Simulation summary

| formula | space group | case | functional | remark | calculated VBM–CBM gap [eV] | measured |
|---|---|---|---|---|---|---|
| VMo2PtSe8 | P2/m, #10 | - | HSE | doubtful | 0.00 | - |
| VReFe4 | F-43m, #216 | - | SCAN | doubtful | 0.00 | - |
| NbAlF5 | Immm, #71 | at the lattice parameters of VAlF5 | r²SCAN | doubtful: a missing or small moment may come from starting with too little spin, or none | 0.00 | - |
| La2PtAs2 | P6_3/mmc, #194 | +3% biaxial (0001) strain at constant perpendicular cell length | HSE | - | 0.00 | - |
| LaRuPbSi | P2_1/m, #11 | +1% uniaxial deformation along [010] | GGA-PBEsol | - | 0.00 | - |
| Hg2Zn3Se4Te | R3m, #160 | pressure: 2 GPa | r²SCAN | - | 0.21 | - |
| Lu2SiSe | R-3m, #166 | - | HSE | - | 0.00 | - |
| YZnPSe | R-3m, #166 | at the lattice parameters of YZnPS | HSE06+D3 | - | 1.25 | - |
| Hf4MoIr3 | I4/mmm, #139 | - | rev-vdW-DF2 | - | 0.00 | - |
| Mg2SnSiN4 | I-4, #82 | +1% uniaxial deformation along [001] | r²SCAN | - | 2.63 | - |
| Cu2ZnSiS2Se2 | Fmm2, #42 | pressure: 4 GPa | GGA-PBEsol | - | 0.95 | - |
| C2BiO3 | C2/m, #12 | - | HSE | - | 3.38 | - |
| Be2HgZnTeSe3 | Cm | - | GLLB-SC | - | 1.29 | - |
| scheelite yttrium niobate | - | pressure: 8 GPa | HSE | - | 5.56 | YNbO4 (C2/c): optical gap 4.4 eV (at an unstated temperature, from Tauc plots of transmittance, on a single crystal) |
| C5OsSe5 | C2/c | - | r2SCAN0 | - | 2.51 | - |
| Ti4MoWSe2Te10 | Cm | -3% uniaxial strain along [010] | HSE | - | 0.00 | - |
| Zr6AgSn | Pm-3 | - | WC | - | 0.00 | - |
| Hf2TiS6 | R-3, #148 | pressure: 2 GPa | HSE06+D3(BJ) | - | 1.11 | - |
| zinc silicate-V | Imma, #74 | -3.6% equibiaxial strain in (100) | HSE | - | 4.48 | unstrained Zn2SiO4 (willemite, R-3): band gap 5.4 eV |
| RbMg4PAs2 | P4/mmm, #123 | at the lattice parameters of CsMg4PAs2 | HSE | - | 1.99 | - |
| Sc3Se2S2 | C2/m | +1% uniaxial strain along [010] | GGA-PBEsol | - | 0.00 | - |
| Ba2GaO3Br | P4/nmm, #129 | pressure: 6 GPa | TM | - | 2.18 | - |
| MgHg2ZnTe4 | P3m1, #156 | - | r²SCAN | - | 0.54 | - |
| C8H4N2 | P21/c | - | rVV10 | - | 3.11 | - |